First-principles data

* L12 SnPd3 (111) (space group Pm-3m), SnPd3 termination above SnPd3: r2SCAN meta-GGA tensile surface stress averaged over directions 1.8 N/m
* PdK2P2 (010) (space group Cmcm), K termination above 2 P: r2SCAN+rVV10 (remark: The ionisation energy lies outside the usual range, so it may be wrong) surface energy 0.4 J/m²
* HfCa2O4 (space group Pbam), N atom occupying an O lattice site, 4g (0.23, 0.04, 0): r2SCAN with HSE06 band edges emission width at 300 K (electron capture at charge 0) 0.70 eV
* IrSrBa2 (space group Cmmm): r2SCAN+rVV10 layer thickness between outermost nuclei 4.00 Å, layer spacing in the crystal 7.01 Å, shortest contact between layers 4.26 Å
* PdNi2La6 (space group Immm), neutral Pd vacancy, 2d position, fractional coordinates 0.5, 0, 0.5, Pd-rich chemical potential: r2SCAN meta-GGA formation energy 2.1 eV
* PdLaP (10-12) (space group P6_3/mmc), PdP termination above 2 La: r2SCAN meta-GGA outer atoms move out from slab middle (Pd) -0.13 Å, outer atoms move out from slab middle (P) -0.24 Å
* Ba2CuB2O6 (001) (space group C2/m), Ba termination above 2 O, from the bulk band edges: r2SCAN meta-GGA ionization potential 3.8 eV
* Si, B substitutional: HSE06 hybrid DFT transition level above valence band (0/-1) 0.05 eV, transition level below conduction band (0/-1) 1.09 eV [experimental value: Si (diamond, Fd-3m): defect level above the valence band 0.045 eV (for B, acceptor)]
* SiAs4Se8 (100) (space group F-43m), As2Se4 termination above Si, from the bulk band edges: r2SCAN+rVV10 electron affinity 4.6 eV
* ZnGaInO4 (space group P2/m), complex formed by a Zn vacancy and a Ga antisite on the Zn site, ordered alloy structure: HSE06 hybrid DFT (remark: the host may rearrange around Ga_Zn–v_Zn(+2); a lower state of Ga_Zn–v_Zn(+2) may be missing; the host may rearrange around v_Zn(+1); a lower state of v_Zn(+1) may be missing) binding energy (positive if they attract) (Fermi level at the valence band's top) 0.12 eV
* InBiSe2 (01-12) (space group R3m), a half-occupied layer of In termination above Se: r2SCAN+rVV10 mean surface energy 0.44 J/m², empty surface states below conduction bottom 0.40 eV, mean tensile surface stress averaged over directions 0.3 N/m
* V2Cu3O8 (010) (space group P2_1/c), O (out of CuO) termination above Cu (out of CuO), O, V, CuO4, V, O and CuO, from the bulk band edges: r2SCAN meta-GGA ionization potential 6.4 eV
* antifluorite Rb2S (331), Rb termination above S, from the bulk band edges: r2SCAN+rVV10 electron affinity 1.2 eV
* distorted infinite-layer FeCaO2, neutral Fe vacancy, Fe-rich regime: r2SCAN+U formation energy 2.3 eV
* cubic V4GaSe8: r2SCAN meta-GGA volume 20 Å³ per atom [experimental value: volume 20.02 Å³/atom (diffraction)]
* PtDySb (311) (space group F-43m), a half-occupied layer of Dy termination above Sb, from the bulk band edges: r2SCAN meta-GGA (remark: 4f levels left out) electron affinity 2.7 eV